Computed values

compound; symmetry; system; functional; result; observed
orthorhombic CuVS3; Pnma; -; HSE06 with spin-orbit coupling; calculated band gap 0.7 eV; -
trigonal MnNiAl2; P-3m1; -; DFT (r2SCAN); total magnetic moment per atom 0.0 μB per atom; Ni0.5Mn0.5Al (alloy, Pm-3m): saturation moment per atom = 0.385 μB (4 K, vibrating sample magnetometry)
Co2IrB; Pnma; -; DFT (r2SCAN); enthalpy of formation -0.1 eV per atom; -
monoclinic Ca3Sc8In3S16; C2/m; -; r²SCAN+rVV10; "crystal density 3.38 g/cm³; E_compound − E_competing phases 65 meV atom⁻¹; atomisation energy per atom 5.22 eV per atom; DOS at the Fermi level 0.22 per eV per atom"; -
tetragonal CrMn5RhIr5Pd (001); I4mm; slab: large; DFT (r2SCAN); "energy of nitrogen adsorption with the regularized-restored SCAN (r²SCAN) functional -1.16 eV; energy of oxygen adsorption with the regularized-restored SCAN (r²SCAN) functional 0.23 eV; r2SCAN-calculated ΔΔE_ads(N − O) -1.39 eV"; -
tetragonal LaZnPO; P4/nmm; H interstitial defect; the study of a defect (r²SCAN, against HSE06's band edges); "defect formation energy at mid-gap under the most favorable growth conditions 1.36 eV; defect formation energy of interstitial hydrogen in the +1 charge state for E_F at the top of the valence band 0.65 eV"; -
MgZnBe2Se3S; Pm; -; HSE06 with spin-orbit coupling where it matters, at 300 K; HSE06 hole DOS mass 0.66 m_e; -
SnICl; Pnma; -; HSE06+D3; total magnetic moment per atom 0.0 μB per atom; -
tetragonal HfSn2O6; P42/mnm; -; DFT (r2SCAN); "crystal density 7.69 g/cm³; E_compound − E_competing phases 34 meV atom⁻¹; atomisation energy per atom 5.80 eV per atom"; -
CdPdSn2O7; Cmcm; -; r²SCAN+rVV10; total magnetic moment per atom 0.0 μB per atom; -
orthorhombic Ta4SbSe; Pmma; -; a learned potential, on slabs that it relaxed and DFT didn't; "Wulff-averaged surface energy from slabs optimized by a machine learning interatomic potential without DFT relaxation 0.67 J/m^2; area fraction of the dominant facet family in the Wulff shape (MLIP-relaxed slabs, no DFT relaxation) 72 %; flatness of the Wulff polyhedron based on surface slabs relaxed only with a machine-learned force field 5.59; equilibrium morphology elongation (slabs optimised with an ML potential, not with DFT) 1.02; Wulff shape sphericity (MLIP-relaxed slabs, no DFT relaxation) 0.59"; -
trigonal Ac4O5S; P-3m1; -; r²SCAN+rVV10; calculated band gap 3.6 eV; -